DFT results

At the DFT-PBEsol level, monoclinic ScInO$_3$ (No. 8) shows an orientationally averaged effective hole mass (harmonic average) of 2.977 m0. At the Stillinger-Weber (force field) level, tetragonal HgCdSTe (No. 115) shows a min. optical phonon freq. at Γ (imag. as negative) of 45.07 cm^-1. At the DFT-PBE level, rhombohedral Cs$_2$SBr$_3$I$_3$ (No. 160) shows an orientationally averaged effective hole mass (harmonic average) of 0.945 m0. According to DFT-r2SCAN, monoclinic Sn$_3$Ge$_5$ (No. 6) ((001) in-plane biaxial strain of +1%) has an atomic volume of 28 Å^3/atom. According to PET-OMAD-S (machine-learned potential), rhombohedral GaAlNP (No. 160) (remark: without LO-TO splitting) has a highest Γ-point phonon frequency of 665 cm^-1. At the r2SCAN+rVV10 level, orthorhombic ZrTaSi$_2$ (No. 25) shows a density of electronic states g(E) within roughly 0.2 eV on either side of the Fermi level of 0.487 states/eV per atom and a mean Fermi velocity ⟨v$_F$⟩ of 6.054 10⁵ m/s. At the CHGNet 0.3.0 (machine-learned potential) level, orthorhombic WMo$_2$ (No. 69) ((100) in-plane biaxial strain of +2%) shows a ΔE vs. the undeformed cell of 10.67 meV per atom and a direction-averaged in-plane stress σ$_{ip}$ (positive for tension) of 4.847 GPa. At the PET-OMat-S (machine-learned potential) level, orthorhombic HfTiW$_2$O$_{10}$ (No. 25) shows a min. optical phonon freq. at Γ (imag. as negative) of -325.2 cm^-1. At the DFT-PBEsol level, orthorhombic Li$_4$TiO$_4$ (No. 63) (shear strain of +4.5% between the [001] and [010] directions) shows a calculated bandgap of 4.6 eV. Experiment gives NaCrSe2 (R-3m) an ordered moment of 2.36 μB (for Cr, powder neutron diffraction). According to DFT-HSE06, monoclinic NaCrSe$_2$ (No. 12) (remark: not the ground state) has a highest spin magnetic moment among all atomic sites of 3.177 Bohr magnetons. According to PBE+D3(BJ), trigonal Ag$_4$ClI$_3$ (No. 156) (shear strain of +3% between the [1$\bar{1}$00] and [0001] directions) has a mean nearest-neighbour distance of 2.777 angstrom, a shortest center-to-vertex distance in the I coordination polyhedron of 2.809 angstrom and a maximum first-shell bond length around iodine of 2.943 angstrom. According to DFT-PBE, monoclinic Sn$_4$Ge$_3$ (No. 12) has a density of electronic states g(E) within roughly 0.2 eV on either side of the Fermi level of 0.477 states/eV per atom. At the DFT-r2SCAN level, Mn6ZnGeC2 (P4/mmm) (+0.5% uniaxial strain along [001]) shows a net spin moment of 1.3 Bohr magnetons per atom. According to DFT-PBEsol, beta-Ge$_3$N$_4$ (remark: doubtful) has an orientationally averaged effective hole mass (harmonic average) of 5.747 m0. According to DFT (LDA), tetragonal ZnGaAlSe$_4$ (No. 82) has a formation energy per atom of -0.7 eV per atom. At the DFT-r2SCAN level, monoclinic TiWAl$_6$ (No. 12) shows a density of 5.409 g cm⁻³, a mean nearest-neighbour distance of 2.680 angstrom, an a-axis lattice constant of 9.205 angstrom, a lattice parameter b of 3.777 angstrom, a lattice parameter c of 7.627 angstrom and a lattice parameter β (conventional cell) of 114.3 deg. As measured, MoN (P63mc) has a volume of 10.01 Å³/atom (diffraction). At the DFT (LDA) level, zinc blende MoN shows an atomic volume of 12 Å^3/atom. According to rSCAN, Mn3Ag2Cu5 (P4/mmm) (on the lattice of Mn3Ag2Zn5) has a density of electronic states g(E) within roughly 0.2 eV on either side of the Fermi level of 0.431 states/eV per atom, a spin polarization near the Fermi level of -32.43 % and a highest spin magnetic moment among all atomic sites of 3.823 Bohr magnetons. As measured, unstrained YNbO4 (C2/c) has an optical gap of 4.3 eV (luminescence excitation spectrum). At the GW (G₀W₀@PBE) level, monoclinic YNbO$_4$ (No. 4) ((100) in-plane biaxial strain of -2.4%) shows a calculated bandgap of 3.7 eV. At the DFT-PBEsol level, As2AlNP2 (P3m1) shows a density of electronic states g(E) within roughly 0.2 eV on either side of the Fermi level of 0.369 states/eV per atom. Experimentally, unstrained Ta4MnS8 (P63/mmc) has a band gap of 0 eV (metallic, no gap). At the DFT-PBE level, Ta4MnS8 (P63/mmc) (+2.4% biaxial strain in the (0001) plane) shows a calculated bandgap of 0.0 eV. At the SCAN level, tetragonal K$_3$TaO$_8$ (No. 121) ((001) in-plane biaxial strain of +1.6%, no out-of-plane cell relaxation) shows a calculated minimum vertical band gap of 3.912 eV. In the lab, SiO2 (P3221) shows an optical gap of 8.5 eV (the onset of absorption, not the exciton's peak, at 80 K, by optical absorption, on a single crystal). At the DFT-HSE06 level, low quartz (SiO$_2$) shows a calculated bandgap of 7.9 eV. At the RPBE level, Ga3AlN4 (P-43m) (+1.6% biaxial strain in the (001) plane) shows a min. optical phonon freq. at Γ (imag. as negative) of 180.9 cm^-1.